Lu2Sc2N2O3 [Cm] by r2SCAN+D3(BJ)-ATM (remark: doubtful: it includes the strain energy of another functional's geometry) -> Lu$_{4}$N$_{2}$O$_{3}$–Sc$_{4}$N$_{2}$O$_{3}$ mixing energy (C2/m endmembers as reference) 13.58 meV per atom
trigonal Ge$_{3}$S$_{5}$Te [No. 157] by rVV10 -> volume 22 Å³/atom
tetragonal ordered KI$_{0.25}$Cl$_{0.25}$Br$_{0.5}$ [No. 82], (001) biaxial strain, ε = +2.25% by HSEsol -> theoretical min. direct gap 4.980 eV
tetragonal InZrSc$_{2}$ [No. 123], (001) biaxial strain, ε = -1% by r²SCAN -> volume 23 Å³/atom
monoclinic ordered W$_{0.5}$Mo$_{0.5}$Ge$_{0.5}$Si$_{1.5}$ [No. 8] by GGA-PBEsol -> compression modulus 215 GPa
Ti4Zr4BiSb3 [Amm2] by SOGGA -> near-Fermi-level density of states (DOS, window half-width ≈ 0.4 eV) 0.915 states/eV per atom
orthorhombic IrNbW$_{2}$ [No. 40] by r²SCAN -> theoretical electronic band gap 0.0 eV
antifluorite Mg$_{2}$Si, pressure: 1.5 GPa by GGA-PBEsol -> lowest zone-center optical phonon frequency (negative if imaginary) 269.8 cm^-1
B11 AgTi by r²SCAN -> cell length a 2.900 angstrom, unit cell dimension c 8.150 angstrom, crystal density 7.548 g/cm³, average distance from each atom to its closest neighbor 2.844 angstrom, distance from titanium to the closest atom in its first coordination shell 2.788 angstrom, longest center-to-vertex distance in the Ti coordination polyhedron 2.930 angstrom [experiment: a = 2.903 Å]
AgNCO [Cmcm], -2% biaxial strain in the (100) plane by HSE06+D3 (remark: doubtful: it relaxed to a cell whose proportions differ from the given one's by over 8%) -> theoretical min. direct gap 3.865 eV, strain energy per atom 1.049 meV per atom, average in-plane stress (σ$_{xx}$ + σ$_{yy}$)/2 (tensile > 0) -0.568 GPa
tetragonal ordered K$_{0.5}$Rb$_{0.5}$AgSe [No. 99] by LDA (remark: doubtful: it includes the strain energy of another functional's geometry) -> KAgSe–RbAgSe mixing energy (P4/nmm endmembers as reference) 3.710 meV per atom
monoclinic Zr$_{2}$TiS$_{2}$Se$_{4}$ [No. 12] by rVV10 -> shear modulus (VRH average) 23.18 GPa, isotropic Young's modulus in the Voigt–Reuss–Hill (VRH) scheme 57.61 GPa, highest Γ-point phonon frequency of the simulation cell 296.7 cm^-1, Poisson's ratio (Voigt–Reuss–Hill average) 0.242
Au5Ag [Cmmm], +1% uniaxial strain along [010] by GGA-PBEsol (remark: without LO-TO splitting) -> highest phonon wavenumber at q = 0 (without LO–TO splitting) 158 cm^-1
orthorhombic BiHgOTe [No. 67], pressure: 1.5 GPa by r²SCAN -> volume 23 Å³/atom
hexagonal MgInTi$_{4}$C$_{2}$ [No. 187] by PET-MAD-S 1.6 (machine-learned potential) -> volume 15 Å³/atom
NdCuSi [P63/mmc] by HISS -> magnetic moment per atom 1.0 μB/atom
CsK3AuCl3 [Pm-3m], +3% biaxial strain in the (111) plane by PET-OMat-S (machine-learned potential) -> strain energy per atom 3.873 meV per atom, average in-plane stress (σ$_{xx}$ + σ$_{yy}$)/2 (tensile > 0) 0.540 GPa
tetragonal Pd$_{2}$CoRhAs$_{2}$ [No. 115] by r²SCAN -> formation energy -0.4 eV atom⁻¹
trigonal ordered SnSi$_{1.5}$Ge$_{0.5}$C$_{2}$ [No. 156], +0.5% strain applied along the [11-20] axis by LDA+SOC -> near-Fermi-level density of states (DOS, window half-width ≈ 0.2 eV) 0.104 states/eV per atom
tetragonal ordered Sn$_{0.5}$Si$_{0.5}$O$_{2}$ [No. 82], -1.2% strain applied along the [100] axis by r²SCAN -> volume 18 Å³/atom
LuNbO4 [Cmc21] by r2SCAN+D3(BJ)-ATM -> harmonic average of the effective mass of holes over crystal directions 1.893 m₀
rhombohedral ScLa$_{4}$ [No. 166] by GGA-PBEsol (remark: without LO-TO splitting) -> highest phonon wavenumber at q = 0 (without LO–TO splitting) 150 cm^-1
In2SnBi2 [C2/m], -1% biaxial strain in the (100) plane by r²SCAN -> average in-plane stress (σ$_{xx}$ + σ$_{yy}$)/2 (tensile > 0) -0.624 GPa
In3Al2GaP6 [C2/m] by GGA-PBEsol (remark: without LO-TO splitting) -> highest phonon wavenumber at q = 0 (without LO–TO splitting) 296 cm^-1